TaMoCo5Cu [P4/mmm] by DFT (LDA) (remark: doubtful: it includes the strain energy of another functional's geometry) => heat of formation -0.14 eV per atom
CTe$_{2}$ [Pbcn], pressurized to 1.5 GPa by rVV10 => lowest q = 0 optical phonon frequency ν$_{opt}$ (minus sign if imaginary) 15.93 cm-1
PtTaS2Te2 [P3m1] by HSE06+D3(BJ) => calculated energy gap 0.00 eV
Cu$_{8}$U$_{3}$ScSi$_{8}$ [I4mm] by DFT-PBEsol => net magnetization 0.31 μ_B/atom
VZnCd2In3 [C2/m] by PBEsol+DMFT => maximum long-time d-shell magnetic moment in the paramagnetic phase 1.052 Bohr magnetons, max. d-shell μ$_{inst}$ 2.405 Bohr magnetons, mass enhancement m*/m 1.598
Ta2IrAl3 [P63/mmc] by DFT (LDA) => calculated energy gap 0.00 eV
Cr$_{2}$Ta$_{4}$C$_{3}$ [P3m1] by hybrid DFT (HSE06) => lowest q = 0 optical phonon frequency ν$_{opt}$ (minus sign if imaginary) 55.10 cm-1
C$_{4}$H$_{5}$N$_{3}$O$_{2}$ [P1], uniaxial [010] strain of +2% by HSE06+D3 => unit-cell edge length a 3.964 Å, unit-cell parameter b 5.804 Å, c-axis lattice parameter 6.119 Å, crystallographic density D$_{x}$ 1.555 g/cc, average nearest-neighbor distance 1.169 Å, smallest first-neighbour distance of carbon 1.079 Å [experiment: C4H5N3O2 (P1): a = 3.898, b = 5.723, c = 6.267 Å (single crystal, 104.8 K, single-crystal X-ray diffraction, on the paper's own axes)]
CoNi2Cu3Al6 [Pm], +3% biaxial strain in the (001) plane by hybrid DFT (HSE06) => net magnetization 0.09 μ_B/atom
Ni$_{4}$Ta$_{3}$ [I4/mmm], ε = +2% along [100], all other strain components zero by PBEsol+DMFT => maximum long-time d-shell magnetic moment in the paramagnetic phase 0.046 Bohr magnetons, max. d-shell μ$_{inst}$ 1.045 Bohr magnetons, mass enhancement m*/m 1.139
Li$_{3}$Ge [Fm-3m] by GAM => average volume per atom 16.2 Å^3/atom
VMg$_{3}$O$_{4}$ [Cmmm] by hybrid DFT (HSE06) => net magnetization 0.00 μ_B/atom
Ga$_{2}$BNP$_{2}$ [Cm] by SevenNet-l3i5 (machine-learned potential) (remark: without LO-TO splitting) => highest Γ-point phonon frequency 814 cm-1
ordered Zn$_{0.5}$Hg$_{0.5}$S$_{0.25}$Se$_{0.75}$ [P3m1] by Stillinger-Weber (force field) => average volume per atom 24.6 Å^3/atom
AuCd2AlTe4 [I-42m] by MACE-MPA-0+D3(BJ) (machine-learned potential) => heat of formation -0.27 eV per atom
Ag$_{3}$PS$_{4}$ [Pmn2$_{1}$], uniaxial [010] strain of -2.4% by DFT-PBEsol => average volume per atom 20.6 Å^3/atom [experiment: unstrained Ag3PS4 (Pmn21): volume 21.32 Å³/atom (diffraction)]